MgLaPd2Si (I-4m2) by HSE06 hybrid DFT => DOS within ~0.2 eV of E$_{F}$ 0.497 states/eV per atom
Cu2TlAlS4 (I-42m) by PET-OMat-S (machine-learned potential) => mean atomic volume 20.7 Å³ per atom
Li4OBr2 (I4/mmm), +2.25% uniaxial strain along [110] by HSE06 hybrid DFT => mean atomic volume 15.2 Å³ per atom
Sc$_{2}$TiMnAu$_{8}$ (I4/mmm) by optB86b-vdW+SOC => DOS within ~0.4 eV of E$_{F}$ 0.391 states/eV per atom, largest on-site spin moment 3.929 Bohr magnetons, largest magnitude of the atomic orbital moment μ$_{L}$ 0.041 Bohr magnetons
InZnGaAl2 (I4mm) by PET-OMAD-S (machine-learned potential) (remark: without LO-TO splitting) => highest-frequency Γ mode without LO–TO splitting 280 cm⁻¹
Hg3CdSSeTe2 (No. 38) by PET-OMAD-S (machine-learned potential) => compression modulus 46 GPa
Ca$_{2}$CdO$_{3}$ (Immm) by DFT (PBEsol) => formation enthalpy -2.14 eV per atom
NiAs-type palladium monotelluride by AM05 => mean atomic volume 21.0 Å³ per atom [measured: volume = 21.17 Å³/atom (diffraction)]
Ti$_{4}$Ru (I4/m), at the lattice parameters of Zr$_{4}$Ru by DFT (PBEsol) => lowest ω$_{opt}$(Γ) (< 0 if imaginary) 21.17 cm⁻¹
InAl$_{4}$P$_{5}$ (I$\bar{4}$m2) by HSE06 hybrid DFT => compression modulus 86 GPa
Sn$_{4}$Se$_{3}$Te (R$\bar{3}$m) by DFT (PBEsol) => mean atomic volume 27.4 Å³ per atom
Hf$_{2}$WSi$_{6}$ (C222) by HSE06 hybrid DFT (remark: doubtful: it includes the strain energy of another functional's geometry) => formation enthalpy -0.44 eV per atom